First-principles data

DFT (r2SCAN) gives LiTaN2 (R-3m) a volumetric mass density of 7.175 g/cm3, an average nearest-neighbor distance of 1.923 Å, a length of lattice vector a of 3.142 Å, a lattice parameter c of 17.53 Å and an avg. NN distance at the Li site (2 neighbors) of 1.864 Å.
DFT (r2SCAN) predicts that Pb2SnS3 (P-3m1) has a C33 of 85.81 GPa, a C44 of 47.89 GPa, a VRH Poisson's ratio of 0.261, a polycrystalline P-wave velocity of 3.886 km s⁻¹, a polycrystalline shear wave velocity of 2.209 km s⁻¹ and a θ_D from the mean sound velocity of 246.9 K.
DFT-PBEsol predicts that ordered In0.5Ga0.5P (Pmn2_1) (shear strain of +4.5% between the [001] and [100] directions) has a strain-induced change in total energy of 4.621 meV atom⁻¹ and a shearing stress (τ) of 1.452 GPa.
PET-OMat-S (machine-learned potential) gives ordered Sn0.5Ge0.25Si0.25 (Pm) a formation enthalpy of 0.10 eV/atom.
DFT-PBEsol predicts that NiCu5 (C2/m) ((001) in-plane biaxial strain of -2%) has an electronic density of states near the Fermi level (within about 0.2 eV) of 0.405 states/eV per atom and a strain-induced change in total energy of 12.75 meV atom⁻¹.
DFT-PBE predicts that Mn2CoGaN (P4/mmm) has a formation enthalpy of -0.25 eV/atom.
GFN1-xTB (tight binding) predicts that ordered AgBr0.75Cl0.25 (Pm-3m) has an average electron effective mass of 0.65 m0.
PET-OMat-S (machine-learned potential) gives kesterite Cu2ZnSnSe4 (I-4) (shear strain of +3.38% between the [110] and [001] directions) a strain-induced change in total energy of 2.811 meV atom⁻¹ and a shearing stress (τ) of 1.115 GPa.
MACE-MPA-0 (machine-learned potential) gives SnGe3Si2N8 (Pm) (+0.75% uniaxial strain parallel to [100]) a volume per atom of 12.6 A^3/atom.
DFT-PBE gives TiAl12 (Im-3) an electronic density of states near the Fermi level (within about 0.4 eV) of 0.542 states/eV per atom.
DFT-PBEsol predicts that ZnGeSi2P4 (I-4) has a volumetric mass density of 3.456 g/cm3, an average nearest-neighbor distance of 2.289 Å, a length of lattice vector a of 5.691 Å, a lattice parameter c of 9.438 Å and an avg. NN distance at the Zn site (4 neighbors) of 2.388 Å.
DFT-PBEsol predicts that CsTlNb2O7 (P4/mmm) (constrained to the CsBiNb2O7 lattice) (remark: doubtful) has an electronic density of states near the Fermi level (within about 0.4 eV) of 0.298 states/eV per atom.
PBE+D3(BJ) gives ordered CaMg1.75Zn0.25 (Amm2) (+2% (001) biaxial strain, out-of-plane dimension fixed) a calculated energy band gap of 0.00 eV.
DFT-PBEsol predicts that 2H-BaMnO3 (P6_3/mmc) (pressurized to 3 GPa) (remark: not the ground state) has a highest spin magnetic moment among all atomic sites of 2.664 Bohr magnetons. Experimentally, BaMnO3 (P63/mmc) at ambient pressure has an ordered moment of 1.31 μB (for Mn, 1.7 K, neutron powder diffraction).
DFT-PBE gives NiCoSi (F-43m) a mean Fermi speed of 2.599 10⁵ m/s.
DFT-PBEsol predicts that Ga5AlAs6 (P3m1) ((0001) in-plane biaxial strain of -2.4%) has a length of lattice vector a of 3.911 Å, a lattice parameter c of 19.83 Å, a volumetric mass density of 5.216 g/cm3, an average nearest-neighbor distance of 2.416 Å, a min. As–1NN distance of 2.415 Å and a maximum distance from As to its first-shell neighbors of 2.455 Å.